Formula & Space group & System & Theory & Remark & Result & measured \\
\hline
CSi2 (100) & Imm2, no. 44 & film 8.0 angstroms in thickness & non-SCC DFTB (tight binding) & - & surface energy γ 1.66 J m⁻² & - \\
TiSiO4 (010) & Cmmm, no. 65 & film 6.3 angstroms in thickness & r²SCAN & - & electron affinity (EA) 6.21 eV & - \\
ReAg2Cl6 & R-3, no. 148 & ultrathin sheet, number of layers: 1 & LDA & - & maximum site-projected spin moment 0.062 Bohr magnetons & - \\
D022 VAl3 & - & neutral N at an interstitial site, periodic cell with 36 atoms & LDA & - & electronic DOS in a window of about ±0.4 eV centered on the Fermi energy 0.372 states/eV per atom & - \\
ZB InP (110) & - & film 16.6 angstroms in thickness & GGA-PBEsol & - & theoretical minimum direct energy gap 0.971 eV & bulk InP (zincblende, F-43m): band gap 1.41 eV (0 K) \\
beta-InSe & P63/mmc & sheet, 3 layers & rVV10 & - & electron affinity (EA) 5.11 eV & InSe (layered, R3m): electron affinity 4.45 eV (few layers) \\
Ge2SSe & Pmc21 & sheet, 1 layer & HSE06@PBE & - & theoretical minimum direct energy gap 1.927 eV & bulk Ge2SSe (alloy, Pnma): smallest direct gap 1.38 eV (polarised absorption and photoreflectance) \\
ordered In0.75Ga0.25Se0.75S0.25 & Cm, no. 8 & - & PBE+D4 & - & hole effective mass mh* harmonically averaged over directions 0.175 m_e & - \\
Si5C4Ge & Cm & P substituting for Si (site 3 of 5), 1 in 15 & r2SCAN+D3(BJ) & - & electronic DOS in a window of about ±0.4 eV centered on the Fermi energy 0.127 states/eV per atom & - \\
MgO & Fm-3m & (001) surface, 10.5 Å film & r²SCAN & - & VBM depth below vacuum 5.45 eV & MgO (Fm-3m): ionisation energy 6.7 eV (MIES) \\
ordered Cd0.8Zn0.2Te (100) & Imm2, no. 44 & film 4.6 angstroms in thickness & GGA-PBEsol & doubtful: it includes the strain energy of another functional's geometry & surface energy γ 0.28 J m⁻² & - \\
WSSe & P-6m2, no. 187 & substitutional Bi on the Se site (site 2 of 2), 1 out of 16 & r2SCAN+rVV10 & doubtful: the moment doesn't fit the electron count, so bands are partly filled on this k-mesh & theoretical ε(lowest unoccupied) − ε(highest occupied) 0.000 eV & - \\
ordered PbS0.5Se0.5 (110) & P4/mmm, no. 123 & film 9.0 angstroms in thickness & r²SCAN & - & electron affinity (EA) 3.51 eV & - \\
ordered ScGa0.5Al0.5O3 & R3, no. 146 & - & PBE+rVV10L & - & average electron effective mass 0.59 m_e & - \\
HfSiC2 & P63mc, no. 186 & - & PET-OMat-S (machine-learned potential) & - & second-order elastic constant C44 21.84 GPa & - \\
wurtzite Si0.5Ge0.5 (11-20) & - & H-passivated thin film, t = 3.9 Å & HSE06@PBE & - & electron affinity (EA) 2.26 eV & - \\
ordered Mg0.5Cd0.25Zn0.25Te & P3m1, no. 156 & substitutional Al on the Cd site, 1 out of 4 & GGA-PBEsol & doubtful: the moment doesn't fit the electron count, so bands are partly filled on this k-mesh & total spin magnetic moment of the cell 0.527 Bohr magnetons; maximum site-projected spin moment 0.063 Bohr magnetons & - \\
ordered Sn0.25Si0.75 & P3m1, no. 156 & substitutional Ga on the Sn site, 1 out of 9 & r2SCAN+rVV10 & - & theoretical ε(lowest unoccupied) − ε(highest occupied) 0.000 eV & - \\
ordered ReW0.5Mo0.5O6 & P4mm, no. 99 & - & GGA-PBE & - & ΔEf -1.81 eV atom⁻¹ & - \\
MoS2 & - & Ta substituting for Mo in a sheet, 1 in 12 & GGA-PBE & - & workfunction 5.88 eV & - \\
B2NP (11-20) & R3m, no. 160 & film 7.3 angstroms in thickness & HSE & - & theoretical bandgap energy 1.08 eV & - \\
BiSb3Te6 & Cm, no. 8 & ultrathin sheet, 3 ML & PBE+D3(BJ) & - & hole effective mass mh* harmonically averaged over directions 0.327 m_e & - \\
wurtzite AlP & P63mc & (11-20) surface, 5.8 Å film & r2SCAN+D3(BJ) & - & VBM depth below vacuum 6.02 eV & - \\
HfZrTiN3 (11-20) & P3m1, no. 156 & film 7.8 angstroms in thickness & GGA-PBEsol & - & workfunction 3.14 eV & - \\
ordered MgSi0.5Ge0.5O3 & R3, no. 146 & substitutional In on the Si site, 1 out of 4 & LDA & - & theoretical maximum bandgap in the neighbourhood of the Fermi energy 4.153 eV; theoretical ε(lowest unoccupied) − ε(highest occupied) 0.000 eV & - \\
quartz (SiO2) & P3221, no. 154 & (0001) surface, film 5.5 angstroms in thickness & GGA-PBEsol & - & electron affinity (EA) 4.78 eV & SiO2 (phase not stated): electron affinity 0.9 eV \\
Fe2Pt2NiPd & P1, no. 1 & - & r²SCAN & - & net magnetization 1.38 μB per atom & - \\
Ti2Pd3 & Cmcm & (001) surface, 4.6 Å film & GGA-PBE & doubtful: it includes the strain energy of another functional's geometry & surface energy γ 1.60 J m⁻² & - \\
Bi3SbTe6 & Cm & neutral Te vacancy (site 2 of 6), 30-atom cell, from the pure elements & PBEsol+D3(BJ) & doubtful: it includes the strain energy of another functional's geometry & formation energy 2.30 eV & - \\
BiSbSe2Te & R3m & sheet, 2 layers & r2SCAN+rVV10 & doubtful & electron affinity (EA) 4.75 eV & - \\
ordered GeTe0.5Se0.5 & Pmc21, no. 26 & ultrathin sheet, number of layers: 1 & rev-vdW-DF2 & - & ΔEf -0.03 eV atom⁻¹ & - \\
tolbachite (CuCl2) & - & ultrathin sheet, number of layers: 1 & SevenNet-0+D3(BJ) (machine-learned potential) & - & ΔEf -0.54 eV atom⁻¹ & - \\